Simulation summary

[the RPA on the spins' coupling (on r2SCAN+U's orbitals)] Sr₃Co₂O₅Br₂ (space group C2, No. 5): lead of parallel spins by the RPA = -156 meV per magnetic atom
[r2SCAN+rVV10] InSbO4 (space group P21/c): computed least direct gap = 1.72 eV
[r²SCAN] perovskite NaSbO3 (space group Pnma), (121) surface: surface energy = 1.41 J/m2
[r2SCAN+U+rVV10] K₂VO(SeO₄)₂ (space group P2₁2₁2₁, No. 19): bulk modulus = 43 GPa
[r²SCAN] ZrTi₃Cr₂Mn₆ intermetallic (space group P3m1, No. 156): largest atomic moment = 2.75 μB, magnetisation = 0.46 T, size of the spin polarisation at Fermi level = 3 %
[HSE] zircon dysprosium orthovanadate (remark: 4f levels left out): computed band gap = 4.48 eV; vs measured: band gap 3.65 eV (powder, diffuse reflectance)
[r²SCAN] Cr3CoB2 (space group Fmm2), no spin: volume = 9.0 Å³/atom
[r²SCAN] Ca₃Sn₃O₄ (calcium tin oxide) (space group R3̄m, No. 166): computed band gap = 0.00 eV